Computed values

Crystal; Symmetry; System; measured; Functional; K_0 [GPa]
SrHg; Pm-3m; -; -; PET-OMAD-S (machine-learned potential); 31
Mn2FeNi3; Pmmm; -; -; PET-OMat-S (machine-learned potential); 138
SC16 aluminum arsenide; -; -; AlAs (zincblende, F-43m): bulk modulus = 77 GPa; GFN1-xTB (tight binding); 67
YAlSi2O7; C2; -; -; MACE-MPA-0 (machine-learned potential); 155
ScYGaN3; C2/c; -; -; PBE; 168
SnGeHf2O8; Cmm2; -; -; SevenNet-0+D3(BJ) (machine-learned potential); 199
Cs4AlVP4; I222; -; -; SevenNet-0 (machine-learned potential); 20
cristobalite-type germanium dioxide; P41212; -; GeO2 (rutile, P42/mnm): bulk modulus = 258.85 GPa (293 K, adiabatic, Hill average of single-crystal constants, ultrasonic pulse); PBEsol; 20
PtSi (platinum silicide); P4/nmm; -; -; PBEsol; 203
ZrSi (zirconium monosilicide); Fm-3m; fixed ZrAs cell; -; LDA; 112
RbSnF3; Pm-3m; -; -; SevenNet-l3i5 (machine-learned potential); 44
Na4MgCu; I422; -; -; PET-OMAD-S (machine-learned potential); 15
Hg3S2Se; P3m1; -; -; SevenNet-l3i5 (machine-learned potential); 47
W2NbGe2Si4; C2/m; -; -; PET-OMAD-S (machine-learned potential); 186
hexagonal tantalum disilicide; -; -; bulk modulus = 192.5 GPa (295 K, resonant ultrasound spectroscopy); r2SCAN; 196
InGa2NAs2; P3m1; -; -; PET-OMAD-S (machine-learned potential); 72